First-principles data

## CoMn (Pm-3m)
r²SCAN results
density of electronic states g(E) within roughly 0.4 eV on either side of the Fermi level: 0.744 states/eV per atom
electron spin polarization in an energy window around EF: 72.14 %
max. Γ phonon freq. (computed cell): 320.5 cm-1
maximum site-projected spin moment: 3.075 μB

## Pb2SiGe3 (Cm), at 4 GPa
GGA-PBEsol results
lowest optical-branch frequency at the BZ center (negative for an imaginary mode): 30.08 cm-1

## GaInNAs (Pmn2_1)
r2SCAN+rVV10 results
atomic volume: 18.6 Å3/atom

## Sr4SnTe5 (I4/mmm)
optB88-vdW results
remark: doubtful: it includes the strain energy of another functional's geometry
E_f: -1.53 eV per atom

## Sc2SiGeO7 (Cm)
MACE-MPA-0 (machine-learned potential) results
atomic volume: 12.3 Å3/atom

## Mg4ZnS4Se (R3m)
r2SCAN+rVV10 results
conduction-band effective mass: 0.22 mₑ

## Ge4SSeTe2 (R-3m)
B3LYP+SOC results
atomic volume: 25.6 Å3/atom

## NaK2Cl3 (I4/mmm)
r²SCAN results
atomic volume: 28.4 Å3/atom

## In4Se3S (Cm)
rVV10 results
atomic volume: 29.8 Å3/atom

## La2TiInO6 (R-3)
GGA-PBEsol results
remark: without LO-TO splitting
highest-frequency Γ mode without LO–TO splitting: 644 cm-1

## ZrTe2 (P63mc), on the lattice of TiTe2
r2SCAN+D3(BJ) results
remark: without LO-TO splitting
highest-frequency Γ mode without LO–TO splitting: 247 cm-1

## γ-TaNO, uniaxial ε_[001] = -4.5%, ε⊥ = 0
HSE06 results
calculated electronic band gap: 3.46 eV
measured: unstrained TaNO (C2/m): optical gap = 2.15 eV (roughly, at an unstated temperature)

## Ga6N2P2SbAs (P1), on the lattice of Al6N2P2SbAs
r2SCAN+SOC results
density of electronic states g(E) within roughly 0.4 eV on either side of the Fermi level: 0.044 states/eV per atom

## Ba2MgB2O6 (C2/m), in the Sr2MgB2O6 lattice
GGA-PBEsol results
calculated direct gap Eg,dir: 5.259 eV

## Ba2SrHf3O9 (P-3m1)
OFR2 results
conduction-band effective mass: 0.48 mₑ

## Tl2CaF4 (I4/mmm)
LDA results
atomic volume: 18.2 Å3/atom

## HfZn3 (P4/mmm)
r²SCAN results
calculated electronic band gap: 0.00 eV

## W2NbCN2 (Imm2), in the Ta2NbCN2 lattice
LDA results
density of electronic states g(E) within roughly 0.4 eV on either side of the Fermi level: 0.386 states/eV per atom

## NaK2Br3 (I4/mmm), in the NaK2Cl3 lattice
GGA-PBEsol results
remark: without LO-TO splitting
highest-frequency Γ mode without LO–TO splitting: 191 cm-1

## CuAl2AsS2 (I-4m2)
LDA results
θD from elastic constants: 391.3 K

## alpha-titanium (P6_3/mmc), (10-10) biaxial strain, ε = +1.2%
PET-MAD-S 1.6 (machine-learned potential) results
remark: without LO-TO splitting
highest-frequency Γ mode without LO–TO splitting: 172 cm-1

## LiVTe2 (P6_3/mmc)
GGA-PBEsol results
lowest optical-branch frequency at the BZ center (negative for an imaginary mode): 36.55 cm-1

## Mg4GeS2O3 (Cm)
r²SCAN results
atomic volume: 15.2 Å3/atom

## BaHfP2O8 (C2/m)
HSE06 results
calculated electronic band gap: 6.74 eV